Simulation summary

Cu<sub>2</sub>CdIn<sub>2</sub>Se<sub>5</sub> (space group No. 8) by the study of doping limits (r2SCAN+rVV10, against HSE06's band edges) => n-type doping limit below the conduction-band bottom -0.13 eV, p-type doping limit above the valence-band top 0.04 eV
ScPt2Cu (space group P4/mmm) by DFT (r2SCAN) => shear modulus 78 GPa, Young's modulus 205 GPa
Ta<sub>2</sub>Te (space group No. 129) by DFT (r2SCAN) => density 12.21 g/cm³, energy above competing phases 24 meV/atom, cohesive energy 6.31 eV/atom, states at Fermi level 0.83 per eV per atom
Pd4Au3 (space group Immm), interstitial N by DFT (r2SCAN) => binding energy of one added N atom -1.78 eV, volume that one added N atom takes up 11.5 Å³, change of the cell's net moment with one N atom added 0.00 μB
Cu<sub>2</sub>CdSiTe<sub>2</sub>S<sub>2</sub> (space group No. 5) by hybrid DFT (HSE06) => theoretical least direct gap 1.66 eV, theoretical band gap with spin-orbit coupling 1.59 eV
BiSbSe<sub>3</sub> (space group No. 62), Sb-site Sn by the study of a defect in HSE06 (with r2SCAN+rVV10's lattice and size correction) => defect's donor level by HSE06, below the conduction-band bottom 0.83 eV, defect's acceptor level by HSE06, above the valence-band top 0.60 eV, defect's deepest level by HSE06, from the nearer band edge 0.60 eV
GaSiTe (space group No. 166), start: r²SCAN by GW (G0W0@r2SCAN) => theoretical band gap 1.46 eV
Lu8Y7TiO18(O2)7 (space group P1) by DFT (r2SCAN) => largest atomic moment 0.45 μB, magnetisation 0.00 T, lead of parallel spins over the best other order -1 meV per magnetic atom
Sr<sub>2</sub>YAg<sub>5</sub>S<sub>6</sub> (space group No. 12) by DFT (r2SCAN) => density 5.34 g/cm³, energy above competing phases -4 meV/atom, cohesive energy 4.05 eV/atom
LaAuTe2 (space group Pbcm) by r2SCAN+rVV10 => bulk modulus 49 GPa
SrCu2O3 (space group Cmmm) by DFT (r2SCAN) => bulk modulus 108 GPa
PbMg<sub>7</sub>Sb<sub>8</sub>F<sub>40</sub> (space group No. 1) by DFT (r2SCAN) => magnetic moment 0.00 μB/atom
BaGeO<sub>3</sub> (space group No. 14) by DD-r2SCANH with spin-orbit coupling => excess of the least direct gap over the band gap by DD-r2SCANH 0.01 eV
Ba3In2O6 (space group I4/mmm) by an optimally tuned hybrid with spin-orbit coupling => theoretical band gap 2.70 eV [lab value: band gap 2.8 eV (tetragonal, powder)]
Ir<sub>4</sub>Ge<sub>5</sub> (space group No. 116), (102) surface by r2SCAN+rVV10 (remark: may be polar) => surface energy 1.97 J/m2
Nb5GaSi2 (space group I4/mcm), (213) surface by RPBE => adsorption energy of H by RPBE -1.09 eV
Cd<sub>3</sub>In<sub>2</sub>Se<sub>6</sub> (space group No. 146) by r2SCAN+rVV10 => density 5.46 g/cm³, energy above competing phases 21 meV/atom, cohesive energy 3.01 eV/atom
LaGaTeO<sub>6</sub> (space group No. 163) by r2SCAN with spin-orbit coupling, ΔSCF scaled to measurement => energy of Bi³⁺'s A band in absorption 3.982 eV
Sr<sub>5</sub>BeNb<sub>36</sub>O<sub>96</sub> (space group No. 6) by DFT (r2SCAN) => density 4.92 g/cm³, energy above competing phases 22 meV/atom, cohesive energy 6.70 eV/atom
BeTe (space group No. 216) by r2SCAN with spin-orbit coupling => valley splitting of the valence edge in r2SCAN 0.000 meV
Li2Pd2H (space group P4/mmm) by DFT (r2SCAN) => bulk modulus 81 GPa
ScMnOs (space group No. 63) by DFT (r2SCAN) => formation energy -0.40 eV/atom
Lu<sub>3</sub>MgCo<sub>2</sub> (space group No. 123) by DFT (r2SCAN) => bulk modulus 66 GPa
KCu<sub>11</sub>(PO<sub>4</sub>)<sub>4</sub> (space group No. 8) by r2SCANh => volume 13.0 Å³/atom
Nb8Rh (space group R-3) by DFT (r2SCAN) => mean surface energy of the equilibrium shape 2.42 J/m², share of the equilibrium shape on its main form of face 31.3 %, flatness of the equilibrium shape 1, elongation of the equilibrium shape 1.01, sphericity of the equilibrium shape 0.96, formation energy of a 5 nm particle 0.197 eV per atom
HfTaC<sub>2</sub> (space group No. 166) by DFT (r2SCAN) => formation energy -0.91 eV/atom
Rh<sub>3</sub>B (space group No. 62) by DFT (r2SCAN) => formation energy -0.20 eV/atom
CaPbO<sub>3</sub> (space group No. 62) by DFT (r2SCAN) => volume 13.7 Å³/atom
B2 CoAl (space group No. 221) by DFT (r2SCAN) => largest atomic moment 0.59 μB, magnetisation 0.00 T, size of the spin polarisation at Fermi level 0.00 %, lead of parallel spins over the best other order -21.2 meV per magnetic atom
Pd<sub>3</sub>B (space group No. 62), (010) surface by RPBE => adsorption energy of whole O2 in RPBE -0.85 eV
BiMg<sub>2</sub>O<sub>4</sub> (space group No. 227), (311) surface by DFT (r2SCAN) => ionization potential 4.75 eV
Mg<sub>8</sub>ZnN<sub>6</sub> (space group No. 193), Zn-site Tl by a hydrogen-like model (on r2SCAN's band mass) (remark: a hydrogen-like estimate) => defect's donor level, below the conduction-band bottom 0.02 eV, defect's deepest level, from the nearer band edge 0.02 eV